Task: estimate the HSE06 hybrid DFT result for Pt₃Ni₃Mg₂ (Pmmm).
Answer: volume per atom 14.2 Å3/atom

Task: estimate the PET-OMat-S (machine-learned potential) result for BaAuZn₂Ga (I4mm).
Answer: volume per atom 23.1 Å3/atom

Q: What does r2SCAN meta-GGA give for Ba₅Sb₂OSe (P4/mmm)?
A: The volume per atom is 37.3 Å3/atom.

Task: estimate the MACE-MPA-0 (machine-learned potential) result for Pt₂CuAl (P2/m) (+1% [001] uniaxial strain).
Answer: volume per atom 14.5 Å3/atom

Q: What does HSE06 hybrid DFT give for delafossite silver aluminum oxide (R-3m)?
A: The volume per atom is 11.0 Å3/atom.
In the lab, AgAlO2 (P63/mmc) shows a volume of 11.09 Å³/atom (diffraction).

Task: estimate the SevenNet-0+D3(BJ) (machine-learned potential) result for AgCd₂GaSe₄ (Cm) (ε_biax = -1% in the (010) plane).
Answer: volume per atom 26.6 Å3/atom

Task: estimate the r2SCAN meta-GGA result for MgHg5S2Te4 (P3m1) (+1.2% biaxial strain in the (0001) plane).
Answer: volume per atom 32.4 Å3/atom

Task: estimate the HSE06 hybrid DFT result for Y₃Ga₂SnGe (Cm).
Answer: volume per atom 23.4 Å3/atom

Task: estimate the SevenNet-0+D3(BJ) (machine-learned potential) result for MgZn2S3 (C2221).
Answer: volume per atom 20.4 Å3/atom

Q: What does SevenNet-0+D3(BJ) (machine-learned potential) give for BeCd₂SeTe₂ (Imm2)?
A: The volume per atom is 27.4 Å3/atom.

Q: What does DFT (PBEsol) give for ordered In₀.₅Ga₀.₅Se (Fd-3m)?
A: The volume per atom is 22.3 Å3/atom.

Task: estimate the DFT (PBEsol) result for HfNb3In2 (P1) (-2% biaxial strain in the (001) plane).
Answer: volume per atom 18.7 Å3/atom

Task: estimate the r2SCAN meta-GGA result for In2HfBr2I4 (C2/m) (+1.5% biaxial strain in the (100) plane).
Answer: volume per atom 39.1 Å3/atom

Q: What does MACE-MPA-0 (machine-learned potential) give for BaCa₂Al (Cmcm) (remark: doubtful: it relaxed to a cell whose proportions differ from the given one's by over 8%)?
A: The volume per atom is 39.5 Å3/atom.

Task: estimate the DFT (PBEsol) result for LaLi₃Al₂ (P6/mmm).
Answer: volume per atom 20.5 Å3/atom

Task: estimate the DFT (PBEsol) result for SnGeSi6 (C2) (C2 order).
Answer: volume per atom 21.9 Å3/atom

Q: What does MACE-MPA-0 (machine-learned potential) give for Zr₃Ni₄ (I4/mmm)?
A: The volume per atom is 15.9 Å3/atom.

Task: estimate the SevenNet-l3i5 (machine-learned potential) result for RbKOsO₂F₄ (Cm) (pressurized to 12 GPa).
Answer: volume per atom 13.0 Å3/atom

Q: What does HISS give for niobium digermanide (I4/mmm) (ε_biax = -0.75% in the (001) plane)?
A: The volume per atom is 15.7 Å3/atom.

Q: What does EAM (force field) give for ordered Zr₀.₅Ti₀.₅Ag₄ (C2/m)?
A: The volume per atom is 17.8 Å3/atom.

Q: What does PET-OMat-S (machine-learned potential) give for Mn₂Ga₅ (P4/mbm) (ε_biax = -3% in the (001) plane)?
A: The volume per atom is 14.1 Å3/atom.
Experimentally, unstrained Mn2Ga5 (P4/mbm) has a volume of 15.19 Å³/atom (293 K, diffraction).

Q: What does HSE06 hybrid DFT give for MnBGe (P21/m)?
A: The volume per atom is 10.5 Å3/atom.

Q: What does DFT (PBEsol) give for Fe6GaTl (P4/mmm) (-1.5% biaxial strain in the (001) plane)?
A: The volume per atom is 12.5 Å3/atom.

Task: estimate the r2SCAN+SOC result for Ti2MoPt (P4/mmm).
Answer: volume per atom 15.6 Å3/atom